DFT results

Crystal & Symmetry & System & Functional & Remark & Result & observed \\
\hline
ordered CdS$_{0.5}$Se$_{0.5}$ & P3m1 & - & r2SCAN & - & calculated largest spacing between adjacent energy levels near the Fermi level 1.211 eV; calculated highest occupied to lowest unoccupied eigenvalue gap 1.211 eV & - \\
ordered Co$_{2}$Hf$_{0.5}$Zr$_{0.5}$Ge$_{2}$ & Cmmm & - & PBE & - & V/N 14.8 A^3/atom & - \\
As2Br2TaV & - & 2D slab & optB86b-vdW & doubtful & workfunction 4.08 eV & - \\
TaN & - & (10-10) film, about 8 Å thick, with Zr for the outermost Ta & r2SCAN & - & calculated E$_{gap}$ 0.00 eV & - \\
SiC (silicon carbide) & P6$_{3}$/mmc & (10$\bar{1}$0) surface plane, thickness t = 7.4 Å & PBE & - & DOS near E$_{F}$ (about ±0.2 eV) 0.430 states/eV per atom & - \\
ordered Hf$_{0.5}$Ti$_{0.5}$GeSi & F222 & (110) surface plane, thickness t = 8.6 Å & PBE & doubtful: it includes the strain energy of another functional's geometry & surface energy 1.80 J/m² & - \\
Hf$_{4}$Zr$_{2}$Se$_{11}$S & - & freestanding sheet & HSE03 & - & calculated E$_{gap}$ 0.96 eV & - \\
Li$_{2}$Mg$_{3}$As$_{2}$S & P4/mmm & Ge substitutional on As, on 1 of 8 sublattice sites & revPBE+D3(BJ) & - & DOS near E$_{F}$ (about ±0.4 eV) 0.210 states/eV per atom & - \\
ordered Al$_{0.25}$In$_{0.5}$Ga$_{0.25}$N & Cm & - & PET-OMAD-S (machine-learned potential) & - & V/N 13.1 A^3/atom & - \\
LaCuOS (lanthanum copper oxysulfide) & P$\bar{6}$m2 & (11$\bar{2}$0) surface plane, thickness t = 4.0 Å & PBE+U+D3 & - & electron affinity (EA) 1.20 eV & - \\
Li4PH & I41/a & (001) surface, 9.0 Å film & WC & doubtful: it includes the strain energy of another functional's geometry & surface energy 0.73 J/m² & - \\
scheelite-type PbWO4 & I41/a & (001) surface, 12.2 Å film & PBE & - & surface energy 0.23 J/m² & - \\
Sb$_{2}$Se$_{3}$ (antimony selenide) & Pnma & - & PBE+D3(BJ) & - & ΔH$_{f}$ -0.26 eV atom⁻¹ & formation enthalpy -128 kJ/mol (at 298.15 K, by direct synthesis calorimetry) \\
TiPt2Se6 & P-3m1 & - & GFN1-xTB (tight binding) & - & DOS near E$_{F}$ (about ±0.4 eV) 0.854 states/eV per atom & - \\
InGa$_{3}$AlBP$_{6}$ & P1 & - & LDA & doubtful: it includes the strain energy of another functional's geometry & mixing energy relative to InGa$_{3}$Al$_{2}$P$_{6}$ and InGa$_{3}$B$_{2}$P$_{6}$ in the C2 structure 12.50 meV atom⁻¹ & - \\
LiPd2Sn & Fm-3m & Pt substituting for Pd, 1 in 16 & PBE & - & DOS near E$_{F}$ (about ±0.4 eV) 0.410 states/eV per atom & - \\